{"formula": "Heusler SnCuNi2", "xc": "r²SCAN", "average volume per atom [Å³/atom]": 13, "measured": "volume = 13.05 Å³/atom (diffraction)"}
{"formula": "CdCu4Er", "sg": "F-43m", "xc": "r2SCAN, from the optical spectrum", "plasma frequency of the conduction electrons [eV]": 4.80}
{"formula": "Ba3TiNb4O15", "sg": "Pc", "case": "(11-1) surface", "xc": "r²SCAN", "specific surface energy [J m⁻²]": 1.0}
{"formula": "Mo2SBr2", "sg": "Cmcm", "xc": "strained cells' levels (r2SCAN, without spin-orbit coupling)", "electron DP constant [eV]": 0.7}
{"formula": "Nb2ScK3O8", "sg": "P-3m1", "xc": "r²SCAN", "average volume per atom [Å³/atom]": 16}
{"formula": "CIF3", "sg": "Cmce", "case": "(025) facet", "xc": "r2SCAN+rVV10", "specific surface energy [J m⁻²]": 0.1}
{"formula": "In5SnAs3Te", "sg": "P1", "xc": "HSE06", "calculated bandgap [eV]": 0.3}
{"formula": "ilmenite-type SnMgO3", "case": "wavelength: 213, thickness: 1200, diameter: 40, bias: 3, gap: G0W0, bands: semilocal", "xc": "a photodiode's simulation (drift-diffusion, with G0W0's gap and AMSET on r2SCAN's bands)", "photodetector bandwidth [GHz]": 20.07, "quantum efficiency at a wavelength of 213 nm [%]": 100, "bandwidth × quantum efficiency [GHz]": 20.07, "photodiode saturation current density [A/cm²]": 3183.2}
{"formula": "Dy3GaO6", "sg": "Cmc21", "xc": "r2SCAN0", "static dielectric constant ε0": 12}
{"formula": "Mo3B", "sg": "Cmcm", "case": "(130) surface", "xc": "r²SCAN", "specific surface energy [J m⁻²]": 3.0}
{"formula": "Li2NiMnP2O8", "sg": "P2_1/m", "case": "(10-1) facet", "xc": "r2SCAN+U", "specific surface energy [J m⁻²]": 0.8}
{"formula": "Sn3Fe2Mn", "sg": "Cmmm", "case": "(110) facet", "xc": "r²SCAN", "specific surface energy [J m⁻²]": 1.0}
{"formula": "Ti3O3N2", "sg": "Cmcm", "case": "(110) facet", "xc": "r2SCAN+rVV10", "specific surface energy [J m⁻²]": 1.1}
{"formula": "CrB-type VB", "xc": "r²SCAN", "electron-phonon resistivity at 300 K along the direction of highest conductivity [micro-ohm cm]": 8.86}
{"formula": "InSiO3", "sg": "P-31m", "xc": "r²SCAN", "phononic thermal conductivity κph parallel to the crystallographic a axis at 300 K from the BTE at the r2SCAN level [W m-1 K-1]": 28.91, "BTE-calculated b-direction phonon thermal conductivity κph at 300 K in r2SCAN [W m-1 K-1]": 28.91, "c-axis κ_lat at 300 K from first-principles Boltzmann transport (r²SCAN) [W m-1 K-1]": 19.07, "κ-weighted median phonon MFP (r2SCAN, BTE, 300 K) [nm]": 302.1, "direction-averaged phonon thermal conductivity of the isotopically pure crystal at 300 K from the Boltzmann transport equation with r2SCAN [W m-1 K-1]": 25.68, "4-phonon to total scattering rate ratio for heat-carrying modes (phonon BTE, r2SCAN, 300 K) [%]": 3.5}
{"formula": "SrBaO2", "sg": "R-3m", "xc": "HSEsol, of the electrons alone, at long wavelengths", "double refraction": 0.002, "index of refraction (n)": 1.899}